Computed values

Compound, Symmetry, System, Theory, Atomic volume [Å3/atom], experiment
MnVP2, P-3m1, -, DFT (PBE), 13.0, -
Co2FeMg, Fm-3m, -, SevenNet-0 (machine-learned potential), 12.4, -
Mn3AlC, Pm-3m, -, r2SCAN meta-GGA, 12.4, -
ordered Si0.5Ge0.5, Pmma, +1.2% biaxial strain in the (100) plane, r2SCAN+rVV10, 21.7, -
CaMnBi2, I-4m2, -, DFT (PBEsol), 26.1, CaMnBi2 (P4/nmm): volume = 28.05 Å³/atom (diffraction)
HfRu3, Pm-3m, -, PET-OMat-S (machine-learned potential), 15.3, -
ordered W0.75Mo0.25Se2, P-6m2, -, GFN1-xTB (tight binding), 19.0, -
YSc2In2N5, R3m, +2% biaxial strain in the (0001) plane, DFT (PBEsol), 12.7, -
LiAg2Al, P4/mmm, P4/mmm order with 33% unlike pairs, PET-MAD-S 1.6 (machine-learned potential), 15.6, LiAg2Al (Fm-3m): volume = 15.74 Å³/atom (diffraction)
HfWO5, I4mm, -, CHGNet 0.3.0 (machine-learned potential), 19.5, -
Pb5C4Ge, R3m, at 1.5 GPa, MACE-MPA-0 (machine-learned potential), 20.6, -
TiZrSe4, P-6m2, -, PBE+D3(BJ), 22.8, TiZrSe4 (P2/m): volume = 23.13 Å³/atom (diffraction)
SnSi2O6, C222, -, DFT (PBE), 16.5, -
CuIn, P4/mmm, -, SevenNet-0 (machine-learned potential), 17.7, -
Ba2LaAl3O9, P-3m1, -, DFT-LDA, 11.2, -
FeCu, R-3m, -, EAM (force field), 11.8, -